Calculations on MgScAlO$_4$ in R3m, No. 160 with DFT (PBE) yield a theoretical smallest direct gap of 4.237 eV.
With DFT (PBEsol), we obtain for Li$_2$TaNbO$_6$ in R$\bar{3}$, No. 148 a theoretical smallest direct gap of 2.891 eV.
Calculations on SrCd$_2$As$_2$ in P$\bar{3}$m1, No. 164 ((0001) in-plane biaxial strain of +2.4%, no out-of-plane cell relaxation) with r²SCAN+D3(BJ) yield a theoretical smallest direct gap of 0.602 eV.
Experimentally, Ba2BiTaO6 (R-3) has a band gap of 3.2 eV (film, 40 nm, optical absorption). With HSE06@PBE, we obtain for cubic Ba$_2$BiTaO$_6$ in Fm$\bar{3}$m, No. 225 (+1.5% [001] uniaxial strain, lateral dimensions fixed) a theoretical smallest direct gap of 3.857 eV.
Calculations on Cs3CuO in P63/mmc (+0.5% uniaxial strain along [1-100]) with DFT (PBEsol) yield a theoretical smallest direct gap of 1.589 eV.
With r²SCAN+D3(BJ), we obtain for Ga2AlSb3 in I-4m2 a theoretical smallest direct gap of 0.894 eV.
As measured, W0.75Mo0.25S2 (alloy, P63/mmc) has an optical gap of 1.9 eV (1 layer, reflectance contrast at room temperature). With PBE0@PBE, we obtain for ordered W$_{0.75}$Mo$_{0.25}$S$_2$ in P$\bar{6}$m2, No. 187 (ε$_{biax}$ = -4.5% in the (0001) plane) a theoretical smallest direct gap of 3.288 eV.
Calculations on ScInO$_3$ in R$\bar{3}$, No. 148 with hybrid DFT (HSE06) yield a theoretical smallest direct gap of 5.334 eV.
Calculations on rhombohedral perovskite KNbO$_3$ with GW (G₀W₀@PBE) yield a theoretical smallest direct gap of 4.781 eV.
Measurements on AgNbO3 (Pbcm) find an optical gap of 2.8 eV (roughly, at an unstated temperature, by optical absorption, on a polycrystal). With GW (G₀W₀@PBE), we obtain for cubic perovskite AgNbO$_3$ a theoretical smallest direct gap of 2.821 eV.
With hybrid DFT (HSE06), we obtain for ordered In$_{0.625}$Ga$_{0.375}$Te in C2, No. 5 (shear strain of +0.75% between the [100] and [010] directions) a theoretical smallest direct gap of 0.900 eV.
With DFT (PBE), we obtain for HfNiSn in F-43m (on the lattice of HfPdSn) a theoretical smallest direct gap of 1.091 eV.
With PBE0, we obtain for Rb$_2$CdF$_2$Cl$_2$ in P4/mmm, No. 123 (in the unit cell of K$_2$CdF$_2$Cl$_2$) a theoretical smallest direct gap of 6.104 eV.
With hybrid DFT (HSE06), we obtain for CdHgZn2S4 in P3m1 a theoretical smallest direct gap of 1.826 eV.
Calculations on ordered Sn$_{0.5}$Ge$_{2.5}$N$_4$ in R$\bar{3}$m, No. 166 with DFT (LDA) yield a theoretical smallest direct gap of 1.000 eV.
With HSE06@PBE, we obtain for InGaS2 in R3m (on the lattice of InGaSe2) a theoretical smallest direct gap of 1.021 eV.
Calculations on yellow InI$_3$ ((001) in-plane biaxial strain of +3%, no out-of-plane cell relaxation) with r²SCAN+D3(BJ) yield a theoretical smallest direct gap of 2.642 eV.
Calculations on TiPtS$_2$Se$_2$ in Pm, No. 6 with optB86b-vdW yield a theoretical smallest direct gap of 0.581 eV.
Measurements on Ga1.5Al0.5O3 (alloy, monoclinic beta, C2/m) find a band gap of 5.15 eV (film, XPS energy loss onset). Calculations on ordered Ga$_{1.5}$Al$_{0.5}$O$_3$ in Cm, No. 8 (+0.75% uniaxial strain parallel to [001]) with DFT (PBE) yield a theoretical smallest direct gap of 2.467 eV.
With DFT (LDA), we obtain for GeScInS$_4$ in R3m, No. 160 (remark: doubtful: the gap is so narrow that the bands may be crossed or inverted) a theoretical smallest direct gap of 0.900 eV.
With HSE06@PBE, we obtain for ordered Si$_{0.5}$Ge$_{2.5}$N$_4$ in I$\bar{4}$, No. 82 ((001) in-plane biaxial strain of +2%, no out-of-plane cell relaxation) a theoretical smallest direct gap of 2.985 eV.
With DFT (PBEsol), we obtain for HfSnO$_4$ in Cmmm, No. 65 (-1.2% uniaxial strain parallel to [001]) a theoretical smallest direct gap of 2.340 eV.
With DFT (r2SCAN), we obtain for cubic perovskite RbPbBr$_3$ (in the unit cell of CsPbBr$_3$) a theoretical smallest direct gap of 2.077 eV.
Calculations on ordered Sc$_{0.5}$Ga$_{0.5}$N in C2/m, No. 12 (ε$_{biax}$ = +3% in the (001) plane) with DFT (LDA) yield a theoretical smallest direct gap of 1.150 eV.